Q: What does r2SCAN give for SrCu2SiSe2Te2 in C2?
A: The mean electron mass is 0.43 electron masses.

Task: estimate the r2SCAN result for Ba2CuAgGe6 in Amm2.
Answer: density of states within about 0.2 eV of the Fermi level 0.221 states/eV per atom

Task: estimate the PBEsol result for WAu3 in Pmmm, orthorhombic.
Answer: calculated band gap 0.00 eV

Q: What does TASK give for NaBaAgSnTe2S2 in C2?
A: The calculated band gap is 2.06 eV.

Task: estimate the SevenNet-0 (machine-learned potential) result for AlSbO4 in P3_121, trigonal.
Answer: energy of formation -1.93 eV per atom

Task: estimate the r²SCAN+D3(BJ) result for zinc-blende BeS in F-43m, cubic (uniaxial [110] strain of -1%).
Answer: calculated smallest direct gap 6.086 eV

Task: estimate the r2SCAN result for ScZr3 in Pmm2.
Answer: volume 23.6 Å³ per atom

Task: estimate the DSH result for RbCdIrH6 in F-43m, cubic.
Answer: calculated band gap 4.79 eV

Q: What does r2SCAN give for Co2GaGe in Fm-3m (+3% biaxial strain in the (001) plane)?
A: The lowest optical phonon at the zone centre (negative if imaginary) is 157.9 cm⁻¹.

Task: estimate the PET-OMAD-S (machine-learned potential) result for HfRuN2 in Pmma, orthorhombic.
Answer: lowest optical phonon at the zone centre (negative if imaginary) 95.99 cm⁻¹

Task: estimate the vdW-DF2 result for Sc3AlN4 in C2/m, monoclinic (ε_biax = +1.5% in the (001) plane).
Answer: calculated smallest direct gap 1.378 eV

Task: estimate the PBEsol result for Li2Nb2Se3S in P3m1, trigonal (uniaxial [11-20] strain of -1.5%).
Answer: calculated band gap 0.58 eV

Task: estimate the rSCAN result for Li3TaSe4 in P-43m, cubic (remark: doubtful: it includes the strain energy of another functional's geometry).
Answer: energy of formation -1.19 eV per atom

Task: estimate the rVV10 result for NbOClBr2 in C2, monoclinic (uniaxial [100] strain of -0.8%).
Answer: lowest optical phonon at the zone centre (negative if imaginary) 40.29 cm⁻¹

Task: estimate the PBEsol+D3(BJ) result for Cs3RbTeHI in I4mm.
Answer: energy of mixing from Cs4TeHI and Rb4TeHI in the I4mm structure 16.99 meV/atom

Task: estimate the PBEsol result for BaCa2S3 in Immm, orthorhombic.
Answer: static permittivity 16.3

Q: What does PBEsol give for Cs2Li3AgCl4I2 in P1, triclinic?
A: The hole mass (harmonic mean over directions) is 1.704 m_e, the shear modulus (Hill average) is 3.57 GPa, the Young's modulus (Hill average) is 9.40 GPa, the highest zone-centre vibration of the computed cell is 478.0 cm⁻¹, the energy of mixing from CsLi2Cl2I and CsAg2Cl2I in the P21/m structure is 1.447 meV/atom and the Poisson's ratio (Hill average) is 0.316.

Q: What does non-SCC DFTB (tight binding) give for SiO2 in P21/c?
A: The volume is 13.3 Å³ per atom.
Experiment gives SiO2 (P3121) a volume of 12.56 Å³/atom (diffraction).

Task: estimate the r²SCAN+SOC result for Pd2CuAl in Fmmm, orthorhombic.
Answer: volume 13.6 Å³ per atom

Q: What does r2SCAN give for WN2 in P-6m2, hexagonal?
A: The volume is 9.5 Å³ per atom.
In experiments on WN2 (R-3m), the volume is 13.18 Å³/atom (diffraction).

Task: estimate the PET-OMAD-S (machine-learned potential) result for Ti2TaAu in Ama2, orthorhombic.
Answer: shear modulus (Hill average) 81.39 GPa, Young's modulus (Hill average) 207.9 GPa, Poisson's ratio (Hill average) 0.278, longitudinal speed of sound in a polycrystal 4.699 km/s, transverse speed of sound in a polycrystal 2.608 km/s and elastic Debye temperature 340.2 K

Task: estimate the r2SCAN result for SrAgO2 in P4/mmm, tetragonal (uniaxial ε_[001] = +1.6%, ε_⊥ = 0).
Answer: lowest optical phonon at the zone centre (negative if imaginary) 97.13 cm⁻¹

Q: What does optB88-vdW give for In3Ga4P6As in R3m (remark: doubtful: it includes the strain energy of another functional's geometry)?
A: The energy of formation is -0.30 eV per atom.

Task: estimate the PET-OMat-S (machine-learned potential) result for NbZn2Ga in P4/mmm (-2.25% uniaxial strain along [100], other dimensions held).
Answer: energy relative to the unstrained cell 5.660 meV/atom and uniaxial stress, positive in tension -5.254 GPa

Q: What does PBEsol give for B4AsSb3 in R3m, rhombohedral (remark: without LO-TO splitting)?
A: The top optical phonon is 660 cm⁻¹.

Task: estimate the rVV10 result for GeC2N2S2 in P-1, triclinic (remark: doubtful).
Answer: hole mass (harmonic mean over directions) 1.356 m_e

Q: What does AM05 give for PbGeSi3 in R3m (remark: doubtful: it includes the strain energy of another functional's geometry)?
A: The energy of formation is 0.25 eV per atom.

Task: estimate the PBEsol result for Rh2In2Sn in P-3m1, trigonal (ε_biax = -3% in the (0001) plane).
Answer: volume 18.3 Å³ per atom

Q: What does PBEsol give for Ga7P3As3Sb in R3m, rhombohedral (uniaxial [0001] strain of -1.2%)?
A: The lowest optical phonon at the zone centre (negative if imaginary) is 33.03 cm⁻¹.

Task: estimate the EAM (force field) result for TaNi5 in P-62m, hexagonal (uniaxial ε_[0001] = -4.5%, ε_⊥ = 0).
Answer: lowest optical phonon at the zone centre (negative if imaginary) 150.7 cm⁻¹

Q: What does LDA give for CuAgGa2O4 in P2/m?
A: The volume is 11.2 Å³ per atom.

Task: estimate the LDA result for Rb2SnBrI3 in Immm, orthorhombic (remark: without LO-TO splitting).
Answer: top optical phonon 128 cm⁻¹